Computed values

Al23Ge6RuO48 (#6) / hybrid DFT (HSE06) / calculated band gap 2.95 eV
RhZn2Ga (Cmme) / r2SCAN+rVV10 / shear modulus 59 GPa / Young's modulus 157 GPa
Sc4S4Br (#87) / DFT (r2SCAN) / net moment 0.00 μB/atom
CaLaInSnO6 (#7), (11-2) surface / DFT (r2SCAN) / surface energy 1.31 J/m2
Nb2Bi2O (#139) / r2SCAN+rVV10 / energy of formation -0.75 eV/atom
TaFeAl (#74) / r2SCAN, from the Fermi surface / mean plasma frequency 1.88 eV
RbLiBa2Th4CO3F12 (#12), (001) surface / r2SCAN+rVV10 (remark: from the mean of two faces 3.4 eV apart; the crystal distorts in a learned potential) / semilocal electron affinity 2.68 eV / semilocal ionisation energy 4.79 eV
YBiO (#129) / r2SCAN+rVV10 / bulk modulus 75 GPa
HfGa2Al (#123) / DFT (r2SCAN) / shear modulus 39.4 GPa / Young's modulus 105 GPa
Bi2O3 (#167) / DFT (r2SCAN) / volume 16.2 Å³/atom; vs experimental value: Bi2O3 (P-421c): volume 16.88 Å³/atom (diffraction)
NbAl2 (#65) / DFT (r2SCAN) / volume 16.1 Å³/atom
AlSiAs4Te3 (#147), (10-13) surface / r2SCAN+rVV10 / surface energy 0.39 J/m2
Ba4Mo3O10 (#139) / r2SCAN+U / calculated band gap 0.75 eV
Pb3O2(OH)2 (I-4) / DFT (r2SCAN) / density-of-states mass of the electrons 1.25 mₑ / density-of-states mass of the holes 16.12 mₑ / mean hole mass in r2SCAN 6.43 mₑ / electrons' least distance to the next band, among the states near their edge 0.00 eV / electron mass in the lightest direction 0.66 mₑ / electron mass in the heaviest direction 0.68 mₑ
ordered ScSiTe1.5SeS0.5 (#1) / r2SCAN+rVV10 / energy of formation -1.02 eV/atom
Sr7Sn23Sb2O32 (P1), (1-10) surface / DFT (r2SCAN) / surface energy 0.36 J/m2
ordered Zr0.125Ti0.875N (#225) / DFT (r2SCAN) / calculated band gap 0.00 eV
Cu2Nb7TcO20F (#8) / hybrid DFT (HSE06) / calculated least direct gap 1.89 eV
Ba24In15AsP32 (P1) / HSEsol / volume 29.2 Å³/atom
Nb3Ir2B4 (#71) / DFT (r2SCAN) / calculated band gap 0.00 eV
GeTe3 (P-3m1), (01-11) surface / r2SCAN+rVV10 / surface energy 0.30 J/m2
BaLaMgFeO5 (#99) / hybrid DFT (HSE06) / volume 13.6 Å³/atom
Y2WN2 (#129) / DFT (r2SCAN) / volume 15.0 Å³/atom
ZrNbC2 (#141), interstitial H atom / DFT (r2SCAN) / change of the cell's net moment with one H atom added 0.00 μB